PBE gives monoclinic CsK3Ag2Bi2 (space group Pm) a bulk modulus B of 14 GPa.
r2SCAN predicts that diamond-cubic Ge (space group Fd-3m) has a bulk modulus B of 71 GPa. As measured, it has a bulk modulus of 75 GPa (4-coordinated).
PET-OMat-S (machine-learned potential) gives rhombohedral IrCo6 (space group R-3) a bulk modulus B of 161 GPa.
EAM (force field) predicts that Ni3Al5 (space group C2/m) has a bulk modulus B of 87 GPa.
PET-OMat-S (machine-learned potential) gives monoclinic Ag4AuBi (space group C2) a bulk modulus B of 76 GPa.
PBE predicts that GaVC2 (space group P63mc) has a bulk modulus B of 160 GPa.
PBEsol predicts that triclinic SnCSi4 (space group P1) has a bulk modulus B of 101 GPa.
PBE predicts that AlIn3Sb2As2 (space group Cmm2) has a bulk modulus B of 45 GPa.
LDA predicts that orthorhombic TiIrO4 (space group Cmmm) has a bulk modulus B of 281 GPa.
MACE-MPA-0 (machine-learned potential) predicts that orthorhombic HfWO5 (space group Pmc2_1) has a bulk modulus B of 35 GPa.
SevenNet-l3i5 (machine-learned potential) predicts that InN (space group F-43m) has a bulk modulus B of 126 GPa. In the lab, InN (wurtzite, P63mc) shows a bulk modulus of 139 GPa (X-ray).
PBEsol gives cubic Ca6SnGeO2 (space group Fm-3m) a bulk modulus B of 62 GPa.
PET-OMat-S (machine-learned potential) gives triclinic PtAu3Ag (space group P1) a bulk modulus B of 142 GPa.
PET-OMAD-S (machine-learned potential) predicts that cubic Ga4As3P (space group P-43m) has a bulk modulus B of 67 GPa.
PBE predicts that trigonal InGaSb2 (space group P3m1) has a bulk modulus B of 39 GPa.
SevenNet-l3i5 (machine-learned potential) gives cubic Te (space group Pm-3m) a bulk modulus B of 46 GPa. In experiments on Te (P3221), the bulk modulus is 19 GPa.
rigid-ion Morse (force field) gives tetragonal Mg2GeO4 (space group I-42d) a bulk modulus B of 104 GPa. When Mg2GeO4 (Pnma) is measured, the bulk modulus is 120 GPa (Brillouin spectroscopy).
PET-OMAD-S+D3(BJ) (machine-learned potential) gives monoclinic Ga4TeSe3 (space group P2/m) a bulk modulus B of 37 GPa.
PBE predicts that rhombohedral Al5PAs3Sb (space group R3m) has a bulk modulus B of 65 GPa.
rVV10 gives monoclinic WMoO6 (space group Pm) a bulk modulus B of 65 GPa.
Stillinger-Weber (force field) predicts that Cd5S2SeTe2 (space group R3m) has a bulk modulus B of 49 GPa.
PET-OMAD-S+D3(BJ) (machine-learned potential) predicts that trigonal Ge4S7Se (space group P3m1) has a bulk modulus B of 49 GPa.
MACE-MPA-0 (machine-learned potential) gives orthorhombic In4Ga2Al2SbAs7 (space group Amm2) a bulk modulus B of 56 GPa.
PET-OMat-S (machine-learned potential) gives PtAs2 (space group Pa-3) a bulk modulus B of 139 GPa. Experimentally, it has a bulk modulus of 220 GPa (high-pressure equation of state).
SevenNet-l3i5 (machine-learned potential) predicts that Tl2FeGeTe4 (space group I-42m) has a bulk modulus B of 20 GPa.
PET-OMAD-S (machine-learned potential) predicts that tetragonal Si5CGe4 (space group I-4m2) has a bulk modulus B of 92 GPa.
PBEsol predicts that cubic Cs4Br3Cl (space group Im-3m) has a bulk modulus B of 16 GPa.
PBEsol predicts that SrCaF4 (space group P4/mmm) has a bulk modulus B of 79 GPa.
PET-MAD-S 1.6 (machine-learned potential) gives trigonal Sr4Al3InSn4 (space group P3m1) a bulk modulus B of 40 GPa.
MEAM (force field) predicts that monoclinic Pd2Ni5 (space group C2/m) has a bulk modulus B of 187 GPa.
MACE-MPA-0 (machine-learned potential) predicts that orthorhombic Y2Fe3CoB4 (space group C222) has a bulk modulus B of 143 GPa.
MACE-MPA-0 (machine-learned potential) predicts that FeNbO4 (space group Cmmm) (remark: not the ground state) has a bulk modulus B of 197 GPa.